DFT results

crystal & space group & method & K_0 [GPa] & experimental value \\
\hline
trigonal Ni2Pd & P-3m1, No. 164 & PBEsol & 215 & - \\
monoclinic Ta3Hf2 & C2/m, No. 12 & PBEsol & 157 & - \\
orthorhombic NaCoCaBaN & Imma, No. 74 & PBEsol & 50 & - \\
BaBrI & P-62m & PBEsol & 30 & - \\
tetragonal AuIrBa2Ge & P4/nmm, No. 129 & PET-MAD-S 1.6 (machine-learned potential) & 36 & - \\
orthorhombic Sc3Li5 & Cmmm, No. 65 & r²SCAN & 28 & - \\
rhombohedral Ag4Au & R-3m, No. 166 & PET-OMAD-S (machine-learned potential) & 123 & - \\
cubic RhMoZr2 & Fm-3m, No. 225 & PBEsol & 175 & - \\
cubic IrFeRuSi & F-43m, No. 216 & PET-OMat-S (machine-learned potential) & 246 & - \\
TaSiGe & P3112 & PET-OMat-S (machine-learned potential) & 166 & - \\
monoclinic Al8PtCo5 & P2/m, No. 10 & PET-OMat-S (machine-learned potential) & 145 & - \\
scandium aluminate perovskite & Pnma, No. 62 & r²SCAN & 229 & bulk modulus = 232 GPa (orthorhombic perovskite, 298 K) \\
Ca2C3 & Pnnm & r²SCAN & 66 & Ca2C3 (monoclinic C2/m): bulk modulus = 84 GPa (synchrotron powder XRD on decompression) \\
ScCoH3 & Cmcm & PET-OMat-S (machine-learned potential) & 114 & - \\
tetragonal Co4Mn & I4/m, No. 87 & PET-OMat-S (machine-learned potential) & 94 & - \\
V3Mo2Cr4 & P-3m1 & MACE-MPA-0 (machine-learned potential) & 265 & - \\